First-principles data

At the PBE+D3(BJ) level, a (100)-oriented surface of Ca4P2O in I4/mmm (thickness t = 6.8 Å) (remark: doubtful: it includes the strain energy of another functional's geometry) shows a specific surface energy of 1.24 J/m2.
According to DFT (PBE), a (010)-oriented surface of Ba2Si3Ge in Imm2 (thickness t = 7.1 Å) (remark: doubtful: it includes the strain energy of another functional's geometry) has a specific surface energy of 0.72 J/m2.
According to PET-OMat-S (machine-learned potential), a neutral N vacancy (site 2 of 8) in GeSi5N8 in Pm (28-atom cell, from the pure elements) has a formation enthalpy of 4.59 eV.
According to r2SCAN meta-GGA, a (010)-oriented surface of AlGaIn2As4 in Cm (thickness t = 8.3 Å) (remark: doubtful: it includes the strain energy of another functional's geometry) has a specific surface energy of 0.64 J/m2.
At the DFT (PBE) level, substitutional vanadium on the Zr site in MoZrS3Te in P3m1 (1 in every 4 substituted) (remark: doubtful: it includes the strain energy of another functional's geometry) shows a substitution energy E_sub of 0.81 eV.
According to DFT (PBE), a (11-20)-oriented surface of MoZrN2 in P-6m2 (thickness t = 3.7 Å) has a specific surface energy of 1.36 J/m2.
At the DFT (PBEsol) level, Si2GeC in I212121 shows a theoretical density of 3.838 g/cm3, an average nearest-neighbor distance of 2.056 Å, a cell length a of 4.981 Å, a lattice constant b of 5.046 Å, a lattice parameter c of 9.694 Å and an average distance between Si and its 4 nearest neighbours of 2.239 Å.
At the PBE+D3(BJ) level, Sn2ZrS6 in C2/m shows an average volume per atom of 22.5 Å³ per atom.
At the DFT (PBE) level, the point defect O_i^0 in GeSi3O8 in P2/m (supercell of 48 atoms) shows a calculated largest eigenvalue gap in the neighborhood of the Fermi level of 3.295 eV and a calculated E_LUMO − E_HOMO of 3.295 eV.
According to DFT (PBEsol), MoTiN2 in P-3m1 has a formation energy from the elements of -1.20 eV per atom.
According to DFT (PBE), a (0001)-oriented surface of C40 NbSi2 in P6422 (thickness t = 4.4 Å) has a calculated band gap of 0.00 eV. In experiments on bulk NbSi2 (P6222), the band gap is 0 eV (a metal, no gap).
At the r2SCAN meta-GGA level, TiNbC2 in P4/mmm shows a calculated band gap of 0.00 eV.
At the r2SCAN meta-GGA level, a (001)-oriented surface of chlorargyrite (AgCl) (thickness t = 8.4 Å) (remark: doubtful: it includes the strain energy of another functional's geometry) shows a specific surface energy of 0.25 J/m2.
At the PET-MAD-S 1.6 (machine-learned potential) level, a sheet of MgCl2 shows a mean 2D Young's modulus of 39.98 N/m.
According to r2SCAN+D4, a (001) film of Al2CuMg (~11 Å thick, outermost Al replaced by In) has a WF of 4.33 eV.
At the DFT-LDA level, a (110)-oriented surface of ThSiO4 in I41/amd (thickness t = 10.1 Å) shows a calculated band gap of 4.12 eV.
According to DFT (PBE), a (10-10)-oriented surface of ZnMgO2 in R-3m (thickness t = 5.3 Å) has a specific surface energy of 1.36 J/m2.
At the DFT (PBE) level, a (100)-oriented surface of NbGaO4 in I-4m2 (thickness t = 7.6 Å) shows a valence band maximum below the vacuum level of 7.19 eV.
At the r2SCAN meta-GGA level, a (100)-oriented surface of TaSiAs in P4/nmm (thickness t = 7.0 Å) shows an average nearest-neighbor distance of 2.560 Å, a slab thickness between the outermost nuclei of 5.221 Å and a minimum nearest-neighbour distance of 2.452 Å.
At the DFT (PBEsol) level, the point defect Zn_As in NiRhAs in P4/nmm (25% Zn doping) shows a cell length a of 3.530 Å, a lattice parameter c of 6.177 Å, a doped-site bond distance d_avg, averaged over the 9 nearest neighbours of 2.485 Å and a relative variation of the volume per atom of -0.523 %.
At the MACE-MPA-0 (machine-learned potential) level, SnSi2CGe2 in Imm2 (remark: doubtful: it relaxed to a cell whose proportions differ from the given one's by over 8%) shows an average volume per atom of 19.4 Å³ per atom.
According to PBE+D3(BJ), Hg3AuSO in Pmm2 has an average volume per atom of 21.5 Å³ per atom.
At the optB88-vdW level, SnIn4Au4Sb3 in Amm2 (remark: doubtful: it includes the strain energy of another functional's geometry) shows an alloy formation enthalpy from the Amm2 parent compounds AuInSn and AuInSb of -1.014 meV per atom.
According to DFT (PBE), a (110)-oriented surface of MgAgAs-type PbAuY (thickness t = 14.3 Å) has a WF of 3.83 eV.